Computed values

| Formula | Space group | System | Theory | Remark | Result | experiment |
|---|---|---|---|---|---|---|
| LiMg | P4/mmm | at the lattice parameters of LiBi | PBE | doubtful | Fermi-surface average of vF 9.320 10⁵ m/s | - |
| NiAg3 | P4/mmm | -0.5% uniaxial strain along [110] | LAK | - | Fermi-surface average of vF 6.103 10⁵ m/s | - |
| MnTe | P6_3/mmc | biaxially strained by -1% in the (0001) plane | PBEsol | - | Fermi-surface average of vF 3.118 10⁵ m/s; highest spin moment of any atom 3.534 Bohr magnetons; E_strain 1.335 meV per atom; average of the two in-plane principal stresses (tension taken as positive) -0.721 GPa | MnTe (P63/mmc): ordered moment = 4.62 μB (for Mn, at 2 K, by neutron diffraction, on a single crystal) |
| rock-salt HfN | Fm-3m | - | r2SCAN | doubtful | Fermi-surface average of vF 11.20 10⁵ m/s | - |
| CoAgZn2 | P4/mmm | biaxially strained by +0.5% in the (001) plane | PBE | - | Fermi-surface average of vF 4.908 10⁵ m/s | - |
| TiFe | Pm-3m | - | WC | - | Fermi-surface average of vF 4.090 10⁵ m/s; unscreened plasma energy averaged over polarisation directions 3.608 eV; direction-averaged ρλ 20.80 10⁻¹⁶ Ω m² | - |
| Ag2InSn | P-6m2 | [0001] axis strained uniaxially by +1.5% | PBE | doubtful | Fermi-surface average of vF 9.275 10⁵ m/s | - |
| alpha-Ta2C | P-3m1 | -2.4% biaxial strain in the (0001) plane | PBE | doubtful | Fermi-surface average of vF 3.654 10⁵ m/s | - |
| InSb | P4/mmm | at the lattice parameters of BiSb | PBE | doubtful | Fermi-surface average of vF 9.611 10⁵ m/s | - |
| hcp Au | - | - | PBE | - | Fermi-surface average of vF 12.45 10⁵ m/s; Hill shear modulus 23.05 GPa; isotropic Young's modulus in the Voigt–Reuss–Hill (VRH) scheme 65.49 GPa; elastic modulus C11 175.0 GPa; elastic modulus C12 132.3 GPa; elastic modulus C13 110.9 GPa | Au (Fm-3m): shear modulus = 28.5 GPa (polycrystal, hard drawn), Young's modulus = 78 GPa (293 K) |
| NbZrN2 | P-6m2 | - | LAK | doubtful | Fermi-surface average of vF 3.957 10⁵ m/s | - |
| hcp Sn | P6_3/mmc | pressure: 3 GPa | WC | doubtful | Fermi-surface average of vF 13.21 10⁵ m/s | - |